Simulation summary

cubic Pt2Au (Fd-3m) was studied in r²SCAN, where its DOS near E_F (about ±0.2 eV) equals 0.508 states/eV per atom.
Within HLE16, monoclinic LiLa2RuO6 (C2/m) ((001) plane strained biaxially by -3.6%, remaining dimensions unchanged) is found to have a calculated band-gap energy of 0.93 eV.
SiO2 (Cc) was studied in r²SCAN, where its calculated smallest direct gap equals 6.338 eV. Experiment gives SiO2 (P42/mnm) an optical gap of 8.75 eV (single crystal, 290 K, optical absorption threshold).
trigonal Tl2CrF6 (P-3m1) was studied in GGA-PBEsol, where its lowest zone-centre optic mode frequency (negative when imaginary) equals 34.89 cm^-1.